According to GGA-PBE, an AlGa2In2P5(11-20) slab [No. 160] (6.0 Å thick layer) has a specific surface energy of 0.69 J m-2. According to r²SCAN, CdK4AsP [No. 160] has a harmonic average of the effective mass of holes over crystal directions of 2.164 m₀, an isotropic shear modulus μ (Hill approximation) of 8.24 GPa, a VRH-averaged elastic modulus E of 21.25 GPa, a mixing energy relative to K4CdP2 and K4CdAs2 in the R-3m structure of 0.872 meV atom⁻¹, an isotropic Poisson ratio (VRH) of 0.290 and a longitudinal acoustic velocity (polycrystalline average) of 3.418 km/s. At the HSE06@PBE level, a two-dimensional crystal of W2Se3S [No. 8] (2L) shows a VBM depth below vacuum of 5.20 eV. According to GGA-PBE, an AlScO3(11-20) slab [No. 148] (10.2 Å thick layer) has a specific surface energy of 1.40 J m-2. According to SevenNet-l3i5 (machine-learned potential), In5AlGa2P3Sb5 [Pm] has a longitudinal acoustic velocity (polycrystalline average) of 3.758 km/s, a v_t (polycrystal) of 1.981 km/s and a Debye characteristic temperature from elastic data of 211.9 K. According to PBE+D3(BJ), the (001) surface of LuGaO3 [C2/m] (11.9 Å film) has an electron affinity χ of 4.79 eV. According to PBE+D3(BJ), a sheet of Sb2SeTe2 [R3m] (1 layer) has a mean nearest-neighbor separation of 2.942 Å, a height difference Δz between the highest and lowest atoms of 7.278 Å and an a of 4.149 Å. According to optB88-vdW, C substituting for Si (next to 2 Ni, 4 Pd and 4 Si) in NiPdSi2 [No. 25] (x_C = 25%) has a DOS within ~0.4 eV of E_F of 0.329 states/eV per atom. According to PBE0@PBE, a NaC(110) slab [No. 142] (9.5 Å thick layer) has a VBM depth below vacuum of 6.23 eV. According to SevenNet-l3i5+D3(BJ) (machine-learned potential), Pb substituting for Al in AlInO3 [No. 155] (site fraction 1/8) has a substitutional energy of 6.05 eV. According to GGA-PBEsol, a Sn8ZnNi(100) slab [No. 21] (9.7 Å thick layer) has a DOS within ~0.2 eV of E_F of 0.491 states/eV per atom. According to MACE-MPA-0 (machine-learned potential), a sheet of 4Hc-TaSe2 [P63mc] (1 layer) (remark: doubtful: it includes the strain energy of another functional's geometry) has a formation energy per atom of -0.82 eV atom⁻¹. At the GGA-PBEsol level, a neutral La vacancy in La2BiO2 [I4/mmm] (25-atom cell, from the pure elements) shows a formation energy E_f of 7.12 eV. According to rev-vdW-DF2, a two-dimensional crystal of WNbS4 [No. 8] (2L) has a DOS within ~0.2 eV of E_F of 0.485 states/eV per atom. According to GGA-PBE, Sn2SiGeO8 [Immm] has an avg. distance from Ge to its 6 NNs of 1.945 Å. At the GGA-PBEsol level, the (11-20) surface of silver subfluoride (Ag2F) [P-3m1] (5.9 Å film) shows a specific surface energy of 0.81 J m-2. At the PBE+D3(BJ) level, a two-dimensional crystal of ReMoSe4 [No. 12] (2L) shows a calculated bandgap of 0.00 eV. At the LDA level, a two-dimensional crystal of WSSe [No. 160] (2L) shows a harmonic average of the effective mass of holes over crystal directions of 0.897 m₀. According to r²SCAN, N substituting for O in ilmenite-type LiAsO3 [No. 148] (site fraction 1/24) has an a of 4.828 Å, a unit-cell edge length c of 14.18 Å, a doped-site bond distance d_avg, averaged over the 3 nearest neighbours of 1.953 Å and a relative change in mean atomic volume of 0.539 %. According to GGA-PBEsol, a neutral Rh monovacancy in RhMo [No. 166] (Mo-rich limit, 32-atom supercell under -1% (0001) biaxial strain ({111} of the parent cubic lattice)) has a formation energy E_f of 3.02 eV. According to rVV10, As substituting for Se (next to 1 Hg and 5 Sn) in SnHgSeTe [Pm] (under -1.6% of biaxial strain in the (100) plane ({100} on the underlying tetragonal axes), 25% As) has a DOS within ~0.4 eV of E_F of 0.386 states/eV per atom. According to LDA, a sheet of InGaSe2 [P63mc] (2 layers) has a calculated smallest direct gap of 0.993 eV. According to GGA-PBE, Ta substituting for V in VFeCoGe [F-43m] (1 in 8) (remark: doubtful: the average over energy may be far from the value at the Fermi level itself, and can even change the other way) has a spin polarisation near the Fermi level of 52.84 %. Measurements on Sb2Te3 (R-3m) find a band gap of 0.2 eV (layered quintuple-layer structure, scanning tunneling spectroscopy). According to HSE, rhombohedral Sb2Te3 has a calculated largest gap near E_F of 0.531 eV and a calculated occupied-unoccupied gap of 0.531 eV. At the GGA-PBE level, Ti2TaNbSi2Ge2 [Pmm2] shows a density ρ of 7.431 g/cm³, a mean nearest-neighbor separation of 2.582 Å, an a of 3.620 Å, a b lattice parameter of 4.651 Å, a unit-cell edge length c of 7.578 Å and an avg. distance from Nb to its 12 NNs of 2.858 Å. When MnLiAs (tetragonal, antiferromagnetic, P4/nmm) is measured, the ordered moment is 3.72 μB (for Mn, 1.6 K, neutron powder diffraction). According to GGA-PBEsol, MnLiAs [No. 129] has a DOS within ~0.4 eV of E_F of 0.483 states/eV per atom, a spin polarisation near the Fermi level of 4.47 % and a maximum local spin moment of 1.665 Bohr magnetons. At the HSE06@PBE level, a sheet of TlF-I [P4/nmm] (4 layers) shows an electron affinity χ of 2.56 eV. According to PBE+D3(BJ), a two-dimensional crystal of Zr2S2SeTe [No. 6] (layer number N = 1) has a formation energy per atom of -1.27 eV atom⁻¹. In experiments on Ba2SnO4 (I4/mmm), the volume is 16.17 Å³/atom (diffraction). At the GGA-PBE level, Ruddlesden-Popper Ba2SnO4 [I4/mmm] shows a volume per atom of 16.9 Å^3/atom. At the LDA+U level, MnCoBa2O5 [No. 123] shows a net magnetic moment μ of 0.82 μB/atom. According to GGA-PBE, an orthorhombic Ni2Ge(100) slab (7.7 Å thick layer) has an E_vac − E_F of 4.62 eV. At the SevenNet-l3i5 (machine-learned potential) level, Ti2HfSr3O9 [No. 164] shows a bulk modulus B_0 of 163 GPa.